First-principles data

3R β-CuCNS in R3m, Cd substituting for Cu, 6.25% Cd / HISS / theoretical largest energy gap near the Fermi level: 1.844 eV / theoretical E_LUMO − E_HOMO: 1.439 eV / total magnetization of the cell: 1 Bohr magnetons / largest atomic spin magnetic moment: 0.214 Bohr magnetons [experiment: CuCNS (β, R3m): optical gap = 3.6 eV (p-type, absorption edge at 345 nm, diffuse reflectance)]
CsVCl6 in F-43m, Sn substituting for V, 1 in 4 / SCAN (remark: doubtful: the moment doesn't fit the electron count, so bands are partly filled on this k-mesh) / total magnetization of the cell: 0.616 Bohr magnetons / largest atomic spin magnetic moment: 0.057 Bohr magnetons
intermetallic TaPd9Ga2 in P4/mmm, #123, aluminum-for-gallium substitution, sublattice concentration 1/8 / HSE06 hybrid DFT / density of electronic states g(E) within roughly 0.4 eV on either side of the Fermi level: 0.247 states/eV per atom
B2 CuPd in Pm-3m, #221, iridium-for-copper substitution, sublattice concentration 1/16 / r2SCAN meta-GGA / a: 2.988 Å / mean distance between the dopant and its 8 nearest neighbours: 2.625 Å / ΔV/V (per-atom volumes): 0.843 %
niobium nickel telluride (NbNiTe5) in Cmcm, #63 / r²SCAN+D3(BJ) / mean atomic volume: 26.3 Å3/atom
intermetallic VPt4(110) slab in I4/m, #87, 13.0 Å thick / BEEF-vdW / vacuum work function: 5.25 eV
La2CoMnO6 in P21/c, (010) surface, 5.4 Å film / HSE06 hybrid DFT / average nearest-neighbor distance: 1.960 Å / extent of the slab's atomic coordinates along the surface normal: 4.612 Å / shortest nearest-neighbor distance: 1.798 Å
Ba2LaTaO6 in R-3, Lu substituting for Ba, 1 in 8 / DFT (PBEsol) / energy of substitution: 1.39 eV
intermetallic YSc4Pd5(101) slab in P4/mmm, #123, 13.0 Å thick / DFT (PBEsol) / density of electronic states g(E) within roughly 0.2 eV on either side of the Fermi level: 0.657 states/eV per atom
BaPdP in P63/mmc, (11-20) surface, 10.4 Å film / r²SCAN+SOC / vacuum work function: 3.11 eV
C5Si4Ti in Imm2, #44, boron-for-carbon substitution (next to 4 Si), sublattice concentration 1/25 / r2SCAN meta-GGA / energy of substitution: 2.38 eV
intermetallic VNi2Ga in P63/mmc, #194, neutral gallium vacancy defect, supercell of 32 atoms / HSE06 hybrid DFT / density of electronic states g(E) within roughly 0.4 eV on either side of the Fermi level: 0.496 states/eV per atom
barium molybdenum telluride (BaMo6Te8) in R-3, #148, neutral molybdenum-on-tellurium antisite defect (3-fold site), supercell of 30 atoms / MS-PBEl (remark: doubtful: the average over energy may be far from the value at the Fermi level itself, and can even change the other way) / density of electronic states g(E) within roughly 0.4 eV on either side of the Fermi level: 0.293 states/eV per atom
cesium sodium iron bromide (Cs2NaFeBr6) in I4/mmm, #139, neutral native sodium interstitial, 30-atom supercell, referenced to the pure elements / HSE06 hybrid DFT (remark: not the ground state; doubtful: it includes the strain energy of another functional's geometry) / formation energy: -1.67 eV
niobium(IV) sulfide (NbS2) in R3m, #160, ultrathin sheet, 4-layer-thick film / HSE06+D3(BJ) / theoretical band-gap energy: 0.00 eV [experiment: bulk NbS2 (P63/mmc): band gap = 0 eV (a metal, no gap)]
scandium aluminum nitride (Sc4AlN3) in P63/mmc, #194, silicon-for-aluminum substitution, x_Si = 25% / r²SCAN+rVV10 / density of electronic states g(E) within roughly 0.4 eV on either side of the Fermi level: 0.216 states/eV per atom